First-principles data

* GeS, As substituting for S in a sheet, 1 in 16: PBEsol (remark: doubtful) net spin magnetic moment per cell 0.490 μB, maximum spin magnetic moment on a single atom 0.056 μB
* SnGe2Se2Te in P3m1, (11-20) face, film 4.2 angstroms in thickness: HSE06@PBE theoretical band-gap energy 1.54 eV
* HfTi3O8 in C222, neutral Ti vacancy (site 1 of 2), 36-atom host supercell, chemical potentials taken from the elemental phases: PBEsol defect formation energy 15.83 eV
* YAlO3 in R-3c, (11-20) face, film 5.3 angstroms in thickness: PBE ionisation energy 6.23 eV
* W4TeSe7, sheet: LDA average distance from each atom to its closest neighbor 2.536 Å, height difference Δz between the highest and lowest atoms 3.747 Å, lattice parameter along the a axis 6.506 Å, b-axis lattice constant 11.81 Å, Te–neighbour distance averaged over the 3 closest atoms 2.766 Å, Se–neighbour distance averaged over the 3 closest atoms 2.543 Å
* stishovite (SiO2) in P42/mnm, (1 0 0) face, film 4.2 angstroms in thickness: vdW-DF-cx theoretical smallest direct gap 4.812 eV; vs experimental value: bulk SiO2 (P42/mnm): optical gap 8.75 eV (single crystal, 290 K, optical absorption threshold)
* TiMo2Co2Si3 in Cmcm: PBE density 6.928 g cm⁻³, average distance from each atom to its closest neighbor 2.345 Å, lattice parameter along the a axis 3.505 Å, b-axis lattice constant 9.947 Å, unit-cell parameter c 12.15 Å, Ti–neighbour distance averaged over the 15 closest atoms 2.907 Å
* In6Te3Se2S in P3m1: PBE+D3(BJ) lattice parameter along the a axis 4.168 Å, unit-cell parameter c 25.25 Å
* Pt3IrSi4 in Cm: r2SCAN Ir–neighbour distance averaged over the 6 closest atoms 2.478 Å
* HfSn3S7Se in Pm, Al on the Sn site (site 3 of 3), on 1 of 6 sublattice sites: PET-MAD-S 1.6+D3(BJ) (machine-learned potential) substitution energy E_sub -0.73 eV
* rhombohedral BiAlO3, (11-20) face, film 5.4 angstroms in thickness: r2SCAN ionisation energy 4.65 eV
* CSi5 in P3m1, As on the Si site (site 2 of 5), on 1 of 20 sublattice sites: r2SCAN (remark: doubtful: it includes the strain energy of another functional's geometry) substitution energy E_sub 0.17 eV
* TaW3S7Se in P3m1: PBE+D3(BJ) average DOS within approximately ±0.4 eV of the Fermi level 0.177 states/eV per atom
* PdSeS in Pca21, neutral Pd interstitial, 24-atom host supercell, chemical potentials taken from the elemental phases: PBEsol defect formation energy 0.62 eV
* C14 TaCo2: r2SCAN volume per atom 12.3 Å3/atom; vs experimental value: TaCo2 (Fd-3m): volume 12.59 Å³/atom (diffraction)
* alpha-SnO, 2D form, 5L: PBE+D3(BJ) cleavage energy 0.58 J m-2
* GeSb2Te4, neutral Te antisite on the Sb site (site 2 of 2) in a sheet, 28-atom simulation cell: LDA (remark: doubtful) WF 5.31 eV
* sulphotsumoite (Bi3Te2S), B on the S site, 25% B doping: revPBE+D3(BJ) (remark: doubtful) net spin magnetic moment per cell 0.115 μB, maximum spin magnetic moment on a single atom 0.021 μB
* CuInTe2 in I-42d, (110) surface, 4.5 Å film: PET-OMat-S (machine-learned potential) γ_surf 0.26 J m-2
* RbYCdAs2 in Cmc21, (010) surface, 15.0 Å film: PBEsol ionisation energy 3.49 eV
* NbNi3 in Pmmn: PBEsol average DOS within approximately ±0.2 eV of the Fermi level 0.647 states/eV per atom
* GeC7 in P-43m, neutral Li interstitial, supercell size: 64 atoms, chemical potential limit: Ge-rich: MACE-MPA-0 (machine-learned potential) defect formation energy 2.79 eV
* KCaCO3F in P-6m2, neutral K vacancy, 28-atom host supercell, chemical potentials taken from the elemental phases: SevenNet-l3i5+D3(BJ) (machine-learned potential) defect formation energy 4.37 eV
* Mg3Zn2O5 in R-3m, neutral Zn vacancy, 40-atom host supercell, chemical potentials taken from the elemental phases: MACE-MPA-0 (machine-learned potential) defect formation energy 3.07 eV
* ZnSiS3 in R3m, sheet, 3 layers: optB88-vdW (remark: doubtful) WF 6.58 eV
* SiGe in P63mc, (10-10) face, H-terminated 13.6 Å slab: r2SCAN+rVV10 ionisation energy 4.47 eV
* Sc2GaAlO6 in Cm, N substituting for O (next to 1 Al, 1 Ga and 2 Sc), 1 in 24: HSE03 (remark: doubtful) theoretical widest DOS gap near the Fermi level E_F 2.062 eV
* HgZnTe2 in P3m1, Cl on the Te site (next to 1 Hg and 3 Zn), on 1 of 18 sublattice sites: SevenNet-0 (machine-learned potential) substitution energy E_sub -0.61 eV
* TiMoN in I41md, (110) surface, 7.4 Å film: optB88-vdW WF 3.73 eV
* SnGeSi6O16 in C2: HSE06@PBE theoretical band-gap energy 5.88 eV
* wurtzite ZnSe in P63mc, (10-10) face, film 6.9 angstroms in thickness: HSE06@PBE theoretical band-gap energy 2.87 eV; vs experimental value: bulk ZnSe (wurtzite, P63mc): band gap 2.83 eV (300 K)
* tetragonal scheelite BiVO4, (0 0 1) face, film 11.6 angstroms in thickness: PBEsol CBM depth below vacuum 5.09 eV